Calculated properties

[r²SCAN] ScZrIr (Pnma): volume per atom = 20.3 Å³ per atom
[r²SCAN+rVV10] Sr2GaSiP (P21/m): volume per atom = 27.8 Å³ per atom
[r²SCAN+rVV10] Rb4K5As3 (C2/m): volume per atom = 41.3 Å³ per atom
[r²SCAN+U] K3CrBrF6 (Pbam): volume per atom = 18.8 Å³ per atom
[r²SCAN+rVV10] Hg6As2ICl2 (P-1): volume per atom = 28.6 Å³ per atom
[r²SCAN+rVV10] Cs2GeB4S9 (C2): volume per atom = 24.7 Å³ per atom
[r²SCAN+rVV10] Tl2CdSiS4 (I-42m): volume per atom = 24.1 Å³ per atom
[r²SCAN+rVV10] C17H15NO4S (P-1): volume per atom = 9.2 Å³ per atom
[r²SCAN] CsBaPO4 (Pnma): volume per atom = 17.4 Å³ per atom
[r²SCAN+rVV10] Sc3Te2Se2 (C2/m): volume per atom = 25.0 Å³ per atom
[r²SCAN] vanadium diantimonide (C2/m): volume per atom = 21.0 Å³ per atom [measured: VSb2 (I4/mcm): volume = 20.18 Å³/atom (293 K, diffraction)]
[r²SCAN] Tb2ErN3 (P-3m1): volume per atom = 14.6 Å³ per atom
[r²SCAN] Rh8SnGe2 (Immm): volume per atom = 14.7 Å³ per atom
[r²SCAN] La2NiRu (P21/m): volume per atom = 23.1 Å³ per atom
[r²SCAN+rVV10] AgSn3Te4 (I4/mmm): volume per atom = 29.4 Å³ per atom
[r²SCAN] NbMo7 (P4/mmm): volume per atom = 15.9 Å³ per atom